When the YPtZn (110) surface (space group I4mm, no. 107) (slab thickness = 9.9 Å) is calculated with revPBE, the work function is 2.83 eV.

We ran r2SCAN on AlIn3Ga2Sb6 (space group P1, no. 1) and found that its formation energy is -0.22 eV per atom.

When an isolated sheet of ordered Sn0.5Ge0.5SSe (space group P2/m, no. 10) (3-layer stack) is calculated with r2SCAN+D3(BJ), the electron affinity is 5.60 eV.

We ran SevenNet-l3i5 (machine-learned potential) on Si substituting for Ga in a sheet of GaTeCl (1 in 12) and found that its substitution energy is 0.65 eV.

When a (0001) film of CaMg2Sb2 (about 8 Å thick, with Pb for the outermost Mg) is calculated with HSE06@PBE (remark: doubtful: the gap is so narrow that the bands may be crossed or inverted), the theoretical smallest direct gap is 0.235 eV.

When an isolated sheet of CdTeMoO6 (space group P-42_1m, no. 113) (2-layer stack) is calculated with r2SCAN+rVV10, the cleavage energy is 0.56 J/m².

When the FeNiS4 (110) surface (space group P2/m, no. 10) (slab thickness = 8.1 Å) is calculated with optB88-vdW (remark: doubtful), the work function is 4.74 eV.

We ran RPBE on the (001) surface of CrB-type CaSi (space group Cmcm) (3.9 Å film) (remark: doubtful: it includes the strain energy of another functional's geometry) and found that its surface energy is 0.73 J/m².

We ran PBEsol on the neutral V(Mo) defect in NbMo2 (space group P-3m1, no. 164) (in the niobium-rich limit, using a cell of 27 atoms) and found that its formation energy is 3.72 eV.

When HfMoN2 (space group P-6m2) is calculated with WC, the density of states within about 0.4 eV of the Fermi level is 0.285 states/eV per atom.

We ran WC on an isolated sheet of ZnCoBr4 and found that its largest spin moment on one atom is 2.468 μB.

We ran PBEsol on a neutral Al vacancy (next to 6 Al, 4 Ir and 4 Ni) in IrPtNiAl3 (space group P4mm) (24-atom cell) and found that its density of states within about 0.4 eV of the Fermi level is 0.385 states/eV per atom.

We ran PBEsol on the (110) surface of C (space group Fd-3m) (5.0 Å film, hydrogen-capped) and found that its ionization energy is 3.52 eV.

We ran MACE-MPA-0 (machine-learned potential) on ordered In0.5AlGa0.5O3 (space group R3, no. 146) and found that its formation energy is -2.47 eV per atom.

We ran HSE06@PBE on the β-Lu2Si2O7 (110) surface (slab thickness = 10.6 Å) and found that its theoretical smallest direct gap is 5.927 eV. Experimentally, bulk Lu2Si2O7 (C2/m) has an optical gap of 7.15 eV (10 K, exciton peak in synchrotron VUV luminescence excitation).

We ran r2SCAN+D4 on the (110) surface of CsCl-type RbI (space group Pm-3m) (18.5 Å film) (remark: doubtful: it includes the strain energy of another functional's geometry) and found that its surface energy is 0.18 J/m².

We ran r2SCAN on CuZnO2 (space group P3m1, no. 156) and found that its density of states within about 0.4 eV of the Fermi level is 0.689 states/eV per atom.

When a sheet of InGaSSe (space group P3m1) (2 layers) is calculated with LDA, the hole mass (harmonic mean over directions) is 1.893 m_e.

We ran PBEsol on the Mn2IrGe (110) surface (space group F-43m, no. 216) (slab thickness = 4.1 Å) and found that its mean distance to the nearest neighbour is 2.541 Å, its distance between the film's outermost nuclei is 2.852 Å and its shortest distance between two atoms is 2.522 Å.

We ran r2SCAN on Al substituting for Si (site 4 of 9) in GeSi9C2 (space group Cm) (1 in 18) and found that its substitution energy is 0.33 eV.

When the Ga(Si) defect (site 1 of 2) in GeSi2N4 (space group P2_1/m, no. 11) (substituted fraction x = 1/8) is calculated with PBE (remark: doubtful: the moment doesn't fit the electron count, so bands are partly filled on this k-mesh), the net spin moment of the cell is 0.713 μB and the largest spin moment on one atom is 0.243 μB.

We ran PET-OMat-S (machine-learned potential) on the neutral Ti(Mn) defect in TiCo2Mn (space group Fm-3m, no. 225) (32 atoms per supercell, pure elements as reference) and found that its formation energy is -0.46 eV.

When tetragonal PdF2 is calculated with LDA (remark: doubtful: it includes the strain energy of another functional's geometry), the formation energy is -1.20 eV per atom. Experimentally, it has a formation enthalpy of -495 kJ/mol (at 298 K, by solution calorimetry).

We ran PET-MAD-S 1.6+D3(BJ) (machine-learned potential) on Y2Sc2InN5 (space group C2/m) and found that its volume is 12.8 Å³ per atom.